First-principles data

O<sub>5</sub>SbTa (space group Cmcm) / optB86b-vdW+U / electron band mass: 0.47 m₀
GeN<sub>4</sub>Si<sub>2</sub> (space group Pm) / PBEsol / hole effective mass m<sub>h</sub>* harmonically averaged over directions: 1.132 m₀
Zr2Ti4NbN7 (space group R-3m), at 3 GPa / LDA / cell volume per atom: 10 Å³/atom
V (space group Im-3m) / PET-OMat-S (machine-learned potential) / cell volume per atom: 13 Å³/atom; vs observed: volume 13.88 Å³/atom (diffraction)
Nb<sub>2</sub>Ru<sub>5</sub>Ta<sub>3</sub> (space group P4/mmm), under biaxial strain of -3% in the (110) plane, other dimensions fixed / PET-MAD-S 1.6 (machine-learned potential) (remark: doubtful: it relaxed to a cell whose proportions differ from the given one's by over 8%) / strain energy: 41.89 meV per atom / ⟨σ<sub>∥</sub>⟩ (tension positive): -15.59 GPa
AsO<sub>3</sub>Pb (space group Fm-3m) / PBEsol / heat of formation: -1.1 eV atom⁻¹
I<sub>2</sub>Mg (space group R-3m) / PBE+D4 (remark: without LO-TO splitting) / highest-frequency Γ mode without LO–TO splitting: 266 cm^-1
InGa5Sc2N8 (space group P-42m), +2% uniaxial strain along [001] / r2SCAN+rVV10 / cell volume per atom: 13 Å³/atom
Al<sub>4</sub>SSe<sub>2</sub>Te, atomically thin sheet, +4% in-plane uniaxial strain perpendicular to the shortest lattice vector / PBE+D3(BJ) (remark: doubtful) / ionisation energy: 5.3 eV
NbS<sub>4</sub>W (space group P-6m2), under biaxial strain of +0.5% in the (0001) plane / GFN1-xTB (tight binding) / cell volume per atom: 17 Å³/atom
Cd<sub>3</sub>Pb<sub>3</sub>S<sub>2</sub>Se<sub>4</sub> (space group P4mm), under biaxial strain of +1.6% in the (110) plane / PBE / strain energy: 4.158 meV per atom / ⟨σ<sub>∥</sub>⟩ (tension positive): 1.604 GPa
O<sub>4</sub>PbTi (space group Cmmm), under biaxial strain of +1.2% in the (001) plane / PBEsol / hole effective mass m<sub>h</sub>* harmonically averaged over directions: 1.791 m₀